Simulation summary

In the lab, Ba2NH (R-3m) shows a volume of 23.97 Å³/atom (293 K, diffraction). According to vdW-DF2, Ba2NH [R-3m, No. 166] has an atomic volume of 25.9 Å3/atom.
According to LDA, CsMgBr3 [P6_3/mmc, No. 194] has a calculated bandgap energy of 3.91 eV.
Experiment gives TiGa3 (I4/mmm) a volume of 15.67 Å³/atom (diffraction). At the PET-OMAD-S (machine-learned potential) level, D022-TiGa3 shows an atomic volume of 15.2 Å3/atom.
At the r2SCAN level, B2 IrAl [Pm-3m] shows an atomic volume of 13.5 Å3/atom.
At the RPBE level, ScInAl2N4 [R3m] shows an electron band mass of 0.58 mₑ.
In the lab, unstrained NiSi2 (Fm-3m) shows a resistivity of 50 μΩ cm (approximate value, silicide formed at 750 C). At the PBEsol level, NiSi2 [Fm-3m, No. 225] (sheared by +4.5% between the [001] and [110] axes) shows a ρ(300 K) of 11.6 μΩ·cm.
At the PET-OMat-S (machine-learned potential) level, MgZn2S2Se [I-4m2, No. 119] shows an atomic volume of 22.3 Å3/atom.
At the r2SCAN level, NaAg2 [Fd-3m] (+1.5% biaxial strain in the (001) plane, other dimensions held) shows a DOS near E_F (about ±0.2 eV) of 0.276 states/eV per atom, a directionally averaged bare plasma frequency of 6.125 eV, an in-plane Drude plasma frequency of 6.134 eV, an intraband plasma energy for polarisation parallel to the c axis of 6.107 eV, a direction-averaged ρλ of 13.64 10⁻¹⁶ Ω m² and a basal-plane ρλ of 13.55 10⁻¹⁶ Ω m².